DFT results

monoclinic MgCdHgSe₃ [#8] | HSEsol | theoretical band-gap energy: 1.41 eV
monoclinic NiPt₅Cu₄Ga₂ [#12] | HSE | theoretical band-gap energy: 0.00 eV
orthorhombic RaCu₂Cl₆ [#71], in the RaAg₂Cl₆ lattice | HSEsol (remark: doubtful: it relaxed to a cell whose proportions differ from the given one's by over 8%) | theoretical band-gap energy: 0.00 eV
HgCd3O4 [Pmmm], +1.5% uniaxial strain along [010] | HSE | theoretical band-gap energy: 0.00 eV
rhombohedral InGa₆P₇ [#160], under 6 GPa pressure | HISS | theoretical band-gap energy: 2.05 eV
orthorhombic V₆Mo₃Al₂Zn [#71] | HSE03 | theoretical band-gap energy: 0.00 eV
monoclinic KNaTeBr₄Cl₂ [#5] | HSE | theoretical band-gap energy: 3.43 eV
tetragonal AgAcPH [#129], [100]–[001] shear strain: +1.2% | HSE | theoretical band-gap energy: 0.51 eV
tetragonal RbClF [#139] | DSH | theoretical band-gap energy: 7.59 eV
monoclinic Hf₂PtSe₂S₂Te₂ [#8] | B1WC | theoretical band-gap energy: 0.73 eV
rhombohedral In₆GaP₃As₄ [#160] | HSE | theoretical band-gap energy: 0.67 eV
TiSn2Se6 [C2/m] | HSE (remark: doubtful) | theoretical band-gap energy: 0.51 eV
cubic GeSe | HSE | theoretical band-gap energy: 0.20 eV; vs experiment: GeSe (Pnma): band gap 1.2 eV (optical)
trigonal GaAl₂P₃ [#156] | HSE | theoretical band-gap energy: 2.26 eV
tetragonal W₄AlGe [#97], in the Ta₄AlGe lattice | r²SCAN | theoretical band-gap energy: 0.00 eV
Hf2Si [I4/mcm] | OFR2 | theoretical band-gap energy: 0.00 eV